First-principles data

When B2 AlRu is calculated with GGA-PBEsol, the volume is 13.2 Å³ per atom. When AlRu (Pm-3m) is measured, the volume is 13.39 Å³/atom (diffraction).
When Ge2N4Si (I-42d) is calculated with PET-OMAD-S+D3(BJ) (machine-learned potential), the volume is 10.6 Å³ per atom.
We ran GGA-PBE on SbGaAlP3 (Imm2) and found that its volume is 24.0 Å³ per atom.
We ran GFN1-xTB (tight binding) on C3TiV4 (P63/mmc) (at 5 GPa) and found that its volume is 10.1 Å³ per atom.
We ran GGA-PBEsol on Au2P3 (C2/m) and found that its volume is 18.8 Å³ per atom. In the lab, it shows a volume of 18.77 Å³/atom (diffraction).
When O4SiSn (Cmmm) (+1.6% uniaxial strain along [100]) is calculated with GGA-PBEsol, the volume is 10.0 Å³ per atom.
When AlCNTi (R3m) is calculated with GGA-PBE, the volume is 9.6 Å³ per atom.
When GePd4Ti (P-6m2) is calculated with GGA-PBEsol, the volume is 14.8 Å³ per atom.
When Al2SiO5 (Pnnm) (+1.5% uniaxial strain along [001]) is calculated with MACE-MPA-0+D3(BJ) (machine-learned potential), the volume is 10.9 Å³ per atom. Experimentally, unstrained Al2SiO5 (Pnnm) has a volume of 10.71 Å³/atom (295 K, diffraction).
We ran LDA on AlGaIn2S6 (Cm) and found that its volume is 20.4 Å³ per atom.
We ran r²SCAN on BiNa2NbO6 (R-3) (at 2 GPa) and found that its volume is 12.2 Å³ per atom.
When B4CoHo (Pbam) is calculated with GGA-PBE, the volume is 9.4 Å³ per atom.
When C2GaMn6Sn (P4/mmm) is calculated with LDA, the volume is 10.8 Å³ per atom.
When glaserite K3NaO8S2 is calculated with PET-MAD-S 1.6 (machine-learned potential), the volume is 14.4 Å³ per atom. Experiment gives it a volume of 14.59 Å³/atom (diffraction).
When PbSe (Cmcm) is calculated with LDA, the volume is 26.6 Å³ per atom. In experiments on PbSe (Fm-3m), the volume is 28.45 Å³/atom (120 K, diffraction).
We ran GGA-PBEsol on trigonal Te (P3121) and found that its volume is 31.7 Å³ per atom. In experiments on it, the volume is 34.00 Å³/atom (diffraction).
We ran GGA-PBE on NbO4Zr (P4/mmm) and found that its volume is 10.9 Å³ per atom.
We ran GGA-PBEsol on NaCl-type GaN and found that its volume is 9.4 Å³ per atom. In the lab, GaN (P63mc) shows a volume of 11.52 Å³/atom (diffraction).
When zinc-blende GeSi (F-43m) is calculated with LDA, the volume is 20.6 Å³ per atom.
When Al2Cu (P-3m1) (+2% biaxial strain in the (0001) plane) is calculated with EAM (force field), the volume is 14.2 Å³ per atom. As measured, unstrained Al2Cu (I4/mcm) has a volume of 14.96 Å³/atom (diffraction).
We ran GGA-PBE on anatase-type ZrO2 (I41/amd) and found that its volume is 14.6 Å³ per atom. Measurements on ZrO2 (P21/c) find a volume of 11.88 Å³/atom (diffraction).
When AgBr6Cs2Sb (P4/mmm) is calculated with GGA-PBEsol, the volume is 34.5 Å³ per atom.
When Ta4CoAl7 (Imm2) is calculated with MACE-MPA-0 (machine-learned potential), the volume is 15.6 Å³ per atom.
When Al (Fm-3m) is calculated with revPBE+D3(BJ), the volume is 15.1 Å³ per atom. Experimentally, it has a volume of 16.41 Å³/atom (diffraction).